Computed values

Crystal	Symmetry	System	measured	Theory	Result
SnZrS3Te	P3m1, trigonal	-1% biaxial strain in the (0001) plane	-	PBE+D3(BJ)	average DOS within approximately ±0.4 eV of the Fermi level 0.256 states/eV per atom; strain energy per atom 1.787 meV atom⁻¹; direction-averaged in-plane stress σ_ip (positive for tension) -1.043 GPa
Mo2S3Se	P3m1, trigonal	-1.5% biaxial strain in the (0001) plane	-	PBE+D3(BJ)	hole effective mass m_h* harmonically averaged over directions 0.879 m₀; strain energy per atom 7.345 meV atom⁻¹; direction-averaged in-plane stress σ_ip (positive for tension) -4.270 GPa
2H-elemental silicon	-	+4.5% biaxial strain in the (0001) plane	unstrained Si (Fd-3m): volume 20.02 Å³/atom (diffraction)	optB86b-vdW	cell volume per atom 22 Å³ per atom
GaAlNAs	P3m1, trigonal	-	-	GGA-PBEsol	cell volume per atom 16 Å³ per atom